Simulation summary

(0001)-oriented dhcp aluminum surface, 16.6-Å-thick slab
functional: PET-OMat-S (machine-learned potential)
surface energy: 0.73 J/m2
experiment: Al (Fm-3m): mean surface energy = 0.98 J/m²

indium aluminum gallium oxide (In2AlGaO6) (space group R3, rhombohedral)
functional: DFT (LDA)
mean electronic relative permittivity: 4.318
long-wavelength refractive index (mean over directions): 2.078
birefringence (extraordinary less ordinary index): -0.068

(010)-oriented O4 Si1 Sn1 surface (space group Cmmm, orthorhombic), 9.8-Å-thick slab
functional: r2SCAN+rVV10
ionization energy: 7.33 eV

α-thorium disilicide, neutral thorium-site vacancy, supercell of 30 atoms
functional: DFT (PBEsol)
density of states within about 0.4 eV of the Fermi level: 0.658 states/eV per atom

lanthanum scandium aluminum oxide (La2ScAlO6) (space group R-3, rhombohedral), (11-20) facet, 5.6-Å-thick slab
functional: DFT (PBE)
computed smallest direct gap: 4.112 eV

scandium indium nitride (Sc2InN3) (space group P-3m1, trigonal), neutral indium on the scandium site (site 3 of 3), 48-atom supercell, elemental reference states
functional: DFT (PBEsol)
defect formation energy: 4.55 eV

aluminum arsenide (space group I-4m2, tetragonal), neutral arsenic-site vacancy, -1% biaxial strain in the (001) plane, 32-atom supercell
functional: PBE+D4
net spin moment of the cell: 0.925 μB
largest spin moment on one atom: 0.034 μB

strontium copper oxide (SrCu2O3) (space group Cmmm, orthorhombic), (100) facet, 6.0-Å-thick slab
functional: DFT (PBE)
work function: 4.09 eV

Ge2 S1 Se1 (space group Pmc21, orthorhombic), 2D sheet, 1L
functional: HSE06@PBE
electron affinity: 3.08 eV

magnesium zinc oxide (MgZnO2) (space group P3m1, trigonal)
functional: HSE06@PBE
computed smallest direct gap: 3.598 eV
experiment: MgZnO2 (alloy, P63mc): band gap = 4.5 eV (film)

C1 N2 Nb2 Ti1 (space group P-3m1, trigonal)
functional: DFT (PBE)
computed band gap: 0.00 eV

NbWS3Se (space group Pmm2), P substituting for S (site 2 of 3), 16.7% P
functional: rSCAN
density of states within about 0.4 eV of the Fermi level: 0.448 states/eV per atom

(010)-oriented intermetallic Ag2CuSn surface (space group P21/m, monoclinic), 4.5-Å-thick slab
functional: DFT (LDA)
computed band gap: 0.00 eV

tantala (space group Cmmm, orthorhombic)
functional: DFT (PBEsol)
computed band gap: 2.15 eV
experiment: Ta2O5 (phase not stated): band gap = 3.9 eV

InAlBN3 (space group Cm), neutral Al-on-In antisite (site 2 of 2), 36-atom cell, from the pure elements
functional: PET-OMat-S (machine-learned potential)
defect formation energy: -3.04 eV

GaB3P4 (space group P-43m)
functional: DFT (PBEsol)
longitudinal speed of sound in a polycrystal: 9.120 km/s
transverse speed of sound in a polycrystal: 5.687 km/s
elastic Debye temperature: 783.5 K